TaNbMoB6 [P-6m2]
functional: r2SCAN
shear modulus: 190 GPa
Young's modulus: 472 GPa

Ga$_3$OCl$_5$ [P$\bar{1}$]
functional: HSE06
computed band gap: 4.81 eV

Li2Zr2N3 [R-3m]
functional: r2SCAN+rVV10
density: 5.34 g/cm³
energy above competing phases: 16 meV/atom
cohesive energy: 5.76 eV/atom
states at Fermi level: 0.17 per eV per atom

LiNd$_2$Te$_8$Se$_2$ [P$\bar{4}$m2]
functional: r2SCAN
spin polarisation of the current, negative for the minority spin: 0.00 %
lowest plasma frequency of any direction: 0.39 eV
highest plasma frequency of any direction: 8.62 eV
resistivity times mean free path: 14.7 10⁻¹⁶ Ω m²
resistivity times mean free path, along the best axis: 9.8 10⁻¹⁶ Ω m²
root-mean-square Fermi velocity: 13.74 10⁵ m/s

Mn-Hg-Ga-Sn compound MnHg$_2$Ga$_4$Sn$_2$ [P2/m]
functional: r2SCAN
density: 8.41 g/cm³
cohesive energy: 2.39 eV/atom
states at Fermi level: 0.368 per eV per atom

Ti-Ta-Co-Ni compound TiTaCoNi [F$\bar{4}$3m]
functional: r2SCAN, Reuss's bound at 300 K
Reuss bulk modulus at 300 K by r2SCAN: 185.0 GPa

Na$_3$(CN$_2$)(N$_3$) [Pm$\bar{3}$m], (211) surface plane
functional: r2SCAN
remark: perhaps lowered by a distortion
surface energy: 1.42 J/m²

HgPb [P63/mmc]
functional: r2SCAN
net moment: 0.00 μB per atom

BiCd$_2$BF$_4$ [C2], wavelength: 580, thickness: 600, diameter: 10, bias: 0.5, gap: HSE06, bands: semilocal
functional: a photodiode's simulation (drift-diffusion, with HSE06's gap and AMSET on r2SCAN's bands)
remark: without piezoelectric scattering
photodiode bandwidth: 6.99 GHz
bandwidth-efficiency product: 6.99 GHz
saturation current density: 364.7 A/cm²

Mn4Al3Si5 [P4mm]
functional: r2SCAN
largest atomic moment: 1.17 μB
lead of parallel spins over the best other order: -35 meV per magnetic atom

Ir$_2$SiSb$_2$Te [P2$_1$]
functional: HSEsol
net moment: 0.00 μB per atom

ErNiZnSi$_2$ (erbium nickel zinc silicide) [P4/nmm]
functional: r2SCAN
plasma energy in r2SCAN: 4.77 eV
resistivity at 300 K of a square wire 8 nm wide in r2SCAN: 27.2 μΩ cm
phonon-limited resistivity at 77 K by Ziman's formula in r2SCAN: 2.00 μΩ cm
Drude lifetime of the electrons at 300 K in r2SCAN: 14.8 fs
rise of the phonon-limited resistivity with temperature at 300 K in r2SCAN: 0.381 % per K
ratio of the highest to the lowest resistivity by direction in r2SCAN: 3.76

Hf$_2$In$_8$C (hafnium indium carbide) [R$\bar{3}$m]
functional: a learned potential, on a structure that the potential relaxed and DFT didn't
volume by a learned potential, on a structure that it relaxed and DFT didn't: 22.41 Å³ per atom
formation energy by a learned potential, on a structure that it relaxed and DFT didn't: -0.273 eV per atom
energy above rivals by a learned potential, on a structure that it relaxed and DFT didn't: 33 meV per atom

Pt-Be-Al compound PtBe$_2$Al [Fm$\bar{3}$m], (311) surface plane
functional: r2SCAN
work function: 4.49 eV

SrAc$_2$O$_4$ (strontium actinium oxide) [I$\bar{4}$2d]
functional: r2SCAN
net moment: 0.00 μB per atom

GeAsP [Pbam], temperature: 900, bands: hse06, carriers: holes, doping: 19
functional: strained cells' stresses (r2SCAN+rVV10)
longitudinal modulus, as AMSET was given it: 60 GPa

Pd-Cu-In compound Pd$_5$Cu$_2$In$_2$ [Cmcm]
functional: r2SCAN
energy of formation: -0.41 eV per atom

Y4N3 [I-43m]
functional: PBEsol
density: 5.62 g/cm³
energy above competing phases: 0 meV/atom
states at Fermi level: 0.31 per eV per atom

chalcopyrite ZnGeP2 [I-42d], (116) surface
functional: r2SCAN
surface energy: 0.97 J/m²

hafnon (HfSiO$_4$)
functional: r2SCAN
remark: without LO-TO splitting
top optical phonon: 1026 cm⁻¹
expt.: highest zone-centre phonon = 1022 cm⁻¹ (powder, Raman spectroscopy)

Zn$_2$Sb$_3$As [P4$_1$], temperature: 900, bands: hse06, carriers: electrons, doping: 19
functional: AMSET without the carriers' screening of phonons (r2SCAN's bands fitted to HSE06's, with spin-orbit coupling)
rate at which polar phonons scatter electrons in the pure crystal at 900 K: 25.1 per ps
Seebeck coefficient with 10¹⁹ electrons per cm³ at 900 K by AMSET: -500 μV/K

AgInTeSe [I2$_1$2$_1$2$_1$], gap: HSE06, wavelength: 248, period: 100, width: 30, height: 150
functional: r2SCAN+D4 with the gap of HSE06, with independent particles
film's refractive index n at 248 nm: 2.71
film's extinction coefficient k at 248 nm: 1.54

AcCrO$_4$ (actinium chromium oxide) [P2$_1$/c]
functional: r2SCAN+U
density: 6.45 g/cm³
energy above competing phases: -31 meV/atom

Y-Pd-Au compound Y$_3$Pd$_7$Au$_2$ [P4/mmm]
functional: r2SCAN+rVV10
net moment: 0.00 μB per atom

YbMg$_8$V$_3$O$_{12}$ (ytterbium magnesium vanadium oxide) [P$\bar{3}$m1]
functional: r2SCAN+U
largest atomic moment: 2.22 μB
magnetisation: 0.00 T
lead of parallel spins over the best other order: -225 meV per magnetic atom

B2 YRh
functional: r2SCAN
volume: 20.0 Å³ per atom
expt.: volume = 19.77 Å³/atom (diffraction)

Cs$_2$Co$_3$CuAs$_4$ (cesium cobalt copper arsenide) [C222]
functional: r2SCAN
largest atomic moment: 1.49 μB
magnetisation: 0.00 T
size of the spin polarisation at Fermi level: 0.00 %
lead of parallel spins over the best other order: -28 meV per magnetic atom

half-Heusler MgCuSn, (100) surface plane
functional: r2SCAN
surface energy: 1.12 J/m²

CsSrH$_3$ (cesium strontium hydride) [Pm$\bar{3}$m]
functional: DD-RSH-CAM with spin-orbit coupling
computed excess of the least direct gap over the band gap by DD-RSH-CAM: 0.00 eV

Ca$_2$Re$_8$BeB$_7$ (calcium rhenium beryllium boride) [Cm]
functional: r2SCAN
energy of formation: -0.29 eV per atom

CoS [R3m]
functional: r2SCAN
shear modulus: 80 GPa
Young's modulus: 201 GPa

Rb-Ga-Al-Sn compound Rb$_2$GaAlSn$_4$ [Cc]
functional: r2SCAN
bulk modulus: 36 GPa